| crystal | symmetry | functional | bulk modulus [GPa] | experimental value |
|---|---|---|---|---|
| CaCu₂Si | R3̄m | LDA | 79 | - |
| Ag₂SeS₃Ta₂O₁₄ | Pm | MACE-MPA-0+D3(BJ) (machine-learned potential) | 34 | - |
| Hf₃TiCrN₄ | Cm | SevenNet-l3i5 (machine-learned potential) | 187 | - |
| TiSi₃C₄ | P3m1 | MACE-MPA-0 (machine-learned potential) | 201 | - |
| Co3Al | I4/mmm | PET-OMat-S (machine-learned potential) | 182 | - |
| HfZrMoZn | F-43m | PET-OMAD-S (machine-learned potential) | 138 | - |
| Sr5Bi2O2 | P4/mmm | SevenNet-0 (machine-learned potential) | 39 | - |
| Zr₆VSb₂ | P6̄2m | r2SCAN | 111 | - |
| Ag₄Pt₅ | I4/mmm | PET-OMAD-S (machine-learned potential) | 192 | - |
| Au₃TaS₄ | P4̄3m | PET-OMat-S (machine-learned potential) | 36 | - |
| TiVN | P3m1 | PET-OMat-S (machine-learned potential) | 193 | - |
| CuAu-ordered copper indium disulfide | - | PBEsol | 77 | CuInS2 (I-42d): bulk modulus = 75 GPa |
| La₂Lu₂Te₂SeS | P2/m | PET-OMAD-S (machine-learned potential) | 60 | - |
| NbW₂Al | Immm | PBEsol | 225 | - |
| Ru4FeIr4 | I4/mmm | PBEsol | 336 | - |
| LaIr₂GeP | P4/nmm | PBEsol | 183 | - |